Calculated properties

compound & symmetry & method & volume [Å³/atom] & measured \\
\hline
HfSiO$_{4}$ & Cmmm, no. 65 & DFT-PBE & 10 & HfSiO4 (I41/amd): volume 10.73 Å³/atom (diffraction) \\